Formula & Symmetry & System & lab value & Functional & Remark & Result \\
\hline
V$_{4}$ZnC$_{2}$As & No. 187 & +1.5% uniaxial strain parallel to [11-20] & - & hybrid DFT (HSE06) & - & volume 12 Å³ per atom \\
Sr$_{2}$CaBN$_{3}$ & No. 123 & - & - & MACE-MPA-0 (machine-learned potential) & - & volume 17 Å³ per atom \\
C$_{4}$H$_{6}$Cl$_{10}$Si$_{4}$ & No. 2 & - & - & HSE06+D3 & - & theoretical smallest direct gap 6.516 eV \\
Rb$_{2}$CoF$_{4}$ & No. 139 & spins antiparallel between neighbouring (001) planes & - & DFT (r2SCAN) & doubtful: it includes the strain energy of another functional's geometry & energy relative to the ferromagnetic start -0.49 meV per Co atom \\
NiAgCu$_{6}$ & No. 25 & biaxial ε$_{∥}$ = -1%, (010) plane & - & r²SCAN+SOC & - & density of states within about 0.2 eV of the Fermi level 0.390 states/eV per atom \\
C$_{6}$H$_{2}$B$_{2}$Cl$_{2}$S$_{4}$ & No. 2 & - & - & r²SCAN+D3(BJ) & - & volume 18 Å³ per atom \\
V2SnS4Se2 & P3m1 & - & - & r²SCAN+rVV10 & doubtful & volume 20 Å³ per atom \\
KVBr$_{6}$ & No. 216 & - & - & PET-OMat-S (machine-learned potential) & - & volume 36 Å³ per atom \\
MoSi$_{2}$ & No. 123 & - & MoSi2 (I4/mmm): volume = 13.42 Å³/atom (diffraction) & DFT (PBEsol) & - & volume 16 Å³ per atom \\
RuO2 & P42/mnm & +1% biaxial strain in the (110) plane, other dimensions held & - & DFT (r2SCAN) & doubtful & energy relative to the unstrained cell 4.472 meV/atom \\
C$_{6}$H$_{10}$N$_{4}$O & No. 2 & P = 0.5 GPa & - & r²SCAN+D3(BJ) & doubtful & mean electron effective mass 3.20 electron masses \\
Al7AsSb6 & I-4m2 & - & - & hybrid DFT (HSE06) & - & formation energy -0.3 eV per atom \\